Compound; Symmetry; Case; Functional; Remark; Result; experimental value
rhombohedral LaSrNS; R3m; -; PBEsol; -; formation energy -1.71 eV/atom; -
Hf3Ta2NbC6; P-3m1; on the lattice of Ti3Ta2NbC6; rSCAN; -; calculated band gap 0.00 eV; -
rhombohedral CsBrF₆; R3̄m; -; r²SCAN; without LO-TO splitting; highest zone-center phonon 559 cm-1; CsBrF6 (R-3): highest zone-centre phonon = 562 cm⁻¹ (powder, Raman)
tetragonal Cu₂Nb; I4/mmm; constrained to the NbPt₂ lattice; rMS-RPBEl; -; "density of states within about 0.2 eV of the Fermi level 1.022 states/eV per atom; mean Fermi velocity 2.860 10⁵ m/s"; -
orthorhombic GaZn₂LaGe; Imm2; -; PBEsol; -; formation energy -0.50 eV/atom; -
tetragonal Mg₂Cd₃S₅; I4̄m2; -; r²SCAN; without LO-TO splitting; highest zone-center phonon 386 cm-1; -
Au3Ni; P63/mmc; -; r2SCAN+rVV10; -; calculated band gap 0.00 eV; -
monoclinic GaCsTe₂; C2/c; constrained to the CsGaSe₂ lattice; PBEsol; doubtful; "mean electronic relative permittivity 7.758; long-wavelength refractive index (mean over directions) 2.785"; -
cubic Pt₄LaCa; F4̄3m; -; WC; doubtful: it includes the strain energy of another functional's geometry; formation energy -1.02 eV/atom; -
rhombohedral HgCaI₂; R3̄m; -; HSE06; -; calculated band gap 4.06 eV; -
Li2HgI4; I-42m; at 0.5 GPa; r2SCAN+rVV10; -; calculated smallest direct gap 2.334 eV; -
orthorhombic TiNaCsO₃; Cmcm; -; HSE06; -; "lattice constant a 6.010 Å; lattice constant b 11.38 Å; lattice constant c 5.605 Å; density 4.363 g/cm³; mean distance to the nearest neighbour 2.115 Å; mean distance from Cs to its 22 nearest neighbours 3.459 Å"; a = 6.014 Å (powder, Guinier-Simon X-ray diffraction, on the paper's own axes)
BaCu3; R-3m; -; PBEsol; -; resistivity times mean free path, ρλ (along c) 29.32 10⁻¹⁶ Ω m²; -
hexagonal GaAgSc; P6̄m2; -; HSE06; -; bulk modulus 90 GPa; -
Co2Al2Si; P-3m1; -; r²SCAN; -; "lattice constant a 3.861 Å; lattice constant c 4.906 Å; density 5.242 g/cm³; mean distance to the nearest neighbour 2.367 Å"; -
chalcopyrite MgSiAs₂; I4̄2d; (001) in-plane biaxial strain of +1.5%; HSE06; -; calculated band gap 1.68 eV; unstrained MgSiAs2 (I-42d): band gap = 1.83 eV